DFT results

1. BaN6Re3 in No. 189, spin-orbit: if heavy: Eliashberg theory (on r2SCAN's linear response, with PBEsol's spin-orbit correction) superconducting T_c within the isotropic approximation to Eliashberg theory 0.0 K, anisotropic Migdal–Eliashberg critical temperature T_c (r²SCAN, SOC-corrected where applicable) 0.0 K, λ 0.06, Allen-Dynes logarithmic average frequency ω_ln (r2SCAN, any SOC correction included) 48.8 meV, Sommerfeld constant from r2SCAN with any spin-orbit coupling correction included 1.75 mJ/(mol K²), r2SCAN λ⟨ω²⟩ with spin-orbit correction where applied 271 meV²
2. Zr5Fe24 in I-43m: r2SCAN largest atomic magnetic moment 2.84 μ_B, J_s 1.70 T, Fermi-level spin polarization magnitude 32 %, energy gain of the FM state over the most stable alternative spin configuration 190 meV per magnetic atom
3. Mg4SSe3 in No. 215, (331)-oriented surface: r2SCAN surface formation energy 0.72 J/m2
4. Hf4K4O12Pt in No. 164, (01-12)-oriented surface: r2SCAN IP 4.47 eV
5. Be2Te3Zn in No. 36: r2SCAN+rVV10 compression modulus 58 GPa
6. GeMg6Sb in No. 129: vdW-DF-cx average volume per atom 24.0 A^3/atom
7. LiS4VW in No. 51, gap: G0W0, wavelength: 589, thickness: 30: r2SCAN+rVV10 with independent particles and G0W0's gap, at long wavelengths static refractive index in the independent-particle approximation 3.44, independent-particle birefringence Δn in the long-wavelength limit 0.939
8. AgCd3 in No. 194: r2SCAN average volume per atom 19.8 A^3/atom
9. H2V in No. 139: r2SCAN net magnetization 0.00 μ_B/atom
10. α-P4Ru: G0W0 from r2SCAN G0W0 Fermi surface complexity factor for holes 5.5, hole mass m_h at the G_0W_0 level (min. over directions) 0.51 m0, maximum directional hole effective mass (G₀W₀) 1.08 m0, assured G₀W₀ valence-band complexity factor 2.1, assured valence-band density of states effective mass in the G0W0 approximation 1.24 m0
11. CdNb2O8Tl4 in No. 5: r2SCAN with independent particles and HSE06's gap, where absorption reaches 1 per μm (remark: by direct transitions alone, 0.11 eV above the indirect gap) photon energy at which the absorption coefficient reaches 1 μm⁻¹ 3.74 eV
12. rhombohedral Sb, (01-12)-oriented surface: r2SCAN+rVV10 work function Φ 4.26 eV; vs expt.: Sb (R-3m): work function 4.7 eV
13. Cs2GeSn in No. 112: r2SCAN formation energy from the elements -0.36 eV/atom
14. 3R-CuLaO2: r2SCAN+U position of the strongest Raman peak above 50 cm⁻¹ 302 cm⁻¹, differential Raman cross-section per unit volume of the most intense peak above 50 cm⁻¹ 316.7 10⁻⁹ per cm and steradian, combined scattering efficiency of all Raman peaks above 50 cm⁻¹ (longitudinal optical phonons omitted) 346.7 10⁻⁹ per cm and steradian, area of the most intense Raman band as a percentage of the total spectral area 91 %, highest Γ-point phonon frequency without LO–TO splitting 637 cm⁻¹; vs expt.: highest zone-centre phonon 652 cm⁻¹ (3-layer polytype, powder, Raman)
15. FeInRuTa in No. 216: r2SCAN+rVV10 shear modulus 79 GPa, Young's modulus E 205 GPa
16. Li2BaSn2Te4 in R-3m: r2SCAN+rVV10 static ε_r 43.4